compound & symmetry & system & observed & functional & remark & result \\
\hline
hexagonal vanadium aluminium carbide (V$_2$AlC) & P6$_3$/mmc, #194 & in the Ti$_2$AlC lattice & - & GGA-PBE & - & N(E) within ~0.2 eV of E$_F$ 0.707 states/eV per atom \\
A15 trivanadium silicide & - & - & - & GGA-PBE & - & N(E) within ~0.2 eV of E$_F$ 1.519 states/eV per atom \\
Nb & Im-3m & at 15 GPa & Nb (Im-3m) at ambient pressure: volume 17.98 Å³/atom (diffraction) & EAM (force field) & - & volume 16.7 Å³/atom \\
cubic vanadium cadmium nitride (V$_3$CdN) & Pm$\bar{3}$m, #221 & - & - & PET-OMat-S (machine-learned potential) & - & G$_{Hill}$ 50.85 GPa; VRH-averaged elastic modulus E 139.4 GPa; c$_{11}$ 268.1 GPa; c$_{12}$ 136.4 GPa; c$_{44}$ 42.75 GPa; Voigt-Reuss-Hill Poisson ratio ν$_{VRH}$ 0.371 \\
L12 ScPt3 & Pm-3m & +4.5% uniaxial strain along [001], other dimensions held & - & GGA-PBEsol & - & resistivity–mean free path product in the basal plane 10.25 10⁻¹⁶ Ω m²; ρλ along the c-axis 10.95 10⁻¹⁶ Ω m²; E(ε) − E(0) 29.81 meV/atom; applied uniaxial stress (σ > 0 for tension) 13.00 GPa \\
cubic lithium zinc phosphide (LiZnP) & F$\bar{4}$3m, #216 & ε_[001] = -1.5%, uniaxial & - & rev-vdW-DF2 & - & E(ε) − E(0) 1.253 meV/atom; applied uniaxial stress (σ > 0 for tension) -1.665 GPa \\
hexagonal close-packed lanthanum metal & - & - & La (dhcp, P63/mmc): bulk modulus 24.3 GPa & GGA-PBEsol & - & bulk modulus K 26 GPa \\
BaMg2Sb2 & P-3m1 & at 1.5 GPa & - & GW (G0W0@PBE) & - & calculated E$_g$ (direct) 2.149 eV \\
gamma-copper monobromide & F$\bar{4}$3m, #216 & P = 1 GPa & CuBr (γ, F-43m) at ambient pressure: density 5.137 g/cm³ (289 K, pycnometry); CuBr (γ, cubic, F-43m) at ambient pressure: a = 5.69 Å & GGA-PBEsol & - & a-axis lattice constant 5.557 angstrom; crystallographic density D$_x$ 5.552 g/cm^3; avg. NN distance r$_{NN}$ 2.406 angstrom; minimum first-shell coordination distance d$_{min}$ of Cu 2.406 angstrom; first-shell Cu bond distance (max.) 2.406 angstrom; volumetric strain -1.689 % \\
tetragonal vanadium trialuminide (VAl$_3$) & I4/mmm, #139 & in the NbAl$_3$ lattice & - & GGA-PBEsol & - & N(E) within ~0.2 eV of E$_F$ 0.236 states/eV per atom; average Fermi velocity 2.068 10⁵ m/s \\
calcite CaCO3 & R-3c & - & thermal conductivity 3.57 W/(m K) (calcite, polycrystal, 298 K), thermal conductivity 4.6 W/(m K) (calcite, single crystal, in the basal plane, 273 K), thermal conductivity 3.4 W/(m K) (calcite, single crystal, along c, 323 K) & GGA-PBEsol & - & mean κ$_{lat}$ (T = 300 K) 3.048 W/mK; κ$_L$ perpendicular to c at 300 K 3.042 W/mK; lattice thermal conductivity parallel to c (300 K) 3.059 W/mK; mean phonon thermal conductivity κ$_{ph}$ at 300 K, excluding phonon-isotope scattering 3.055 W/mK \\
hexagonal molybdenum monophosphide (MoP) & P$\bar{6}$m2, #187 & P = 2 GPa & - & GGA-PBEsol & - & volumetric strain -0.838 % \\
rhombohedral indium aluminum oxide (InAlO$_3$) & R3m, #160 & under biaxial strain of +2.4% in the (0001) plane, other dimensions fixed & - & GGA-PBEsol & - & E(ε) − E(0) 16.07 meV/atom; mean biaxial stress (tension positive) 9.881 GPa \\
cubic ordered Zr$_{0.25}$Hf$_{0.75}$N & Pm$\bar{3}$m, #221 & - & - & r2SCAN meta-GGA & - & formation energy -1.89 eV/atom \\
LuAsO3 & R-3c & - & - & SevenNet-l3i5 (machine-learned potential) & without LO-TO splitting & maximum zone-center phonon frequency (no LO-TO splitting) 522 1/cm \\
rhombohedral GaBAsSb & R3m, #160 & ε$_{biax}$ = +1.6% in the (0001) plane & - & r2SCAN meta-GGA & - & a-axis lattice constant 3.918 angstrom; cell length c 19.03 angstrom; crystallographic density D$_x$ 5.460 g/cm^3; avg. NN distance r$_{NN}$ 2.243 angstrom; minimum first-shell coordination distance d$_{min}$ of As 2.084 angstrom; first-shell As bond distance (max.) 2.084 angstrom \\